First-principles data

Crystal; Space group; experiment; Theory; ΔHf [eV/atom]
La2(HPO3)3; No. 62; -; DFT-r2SCAN; -2.5
Bi11In20SbSe48; F222; -; HSEsol; -0.5
PrSbO4; No. 14; -; r2SCAN+rVV10; -2.6
Ti2V2C3; No. 166; -; DFT-r2SCAN; -0.8
D023 ZrAl3; -; formation enthalpy -196 kJ/mol (Knudsen effusion); DFT-r2SCAN; -0.5
Sm2RhAl4Ge2; No. 139; -; DFT-r2SCAN; -0.8
HfZr2Al4C6; No. 166; -; DFT-r2SCAN; -0.6
Y2Cu3Ga5; No. 72; -; DFT-r2SCAN; -0.5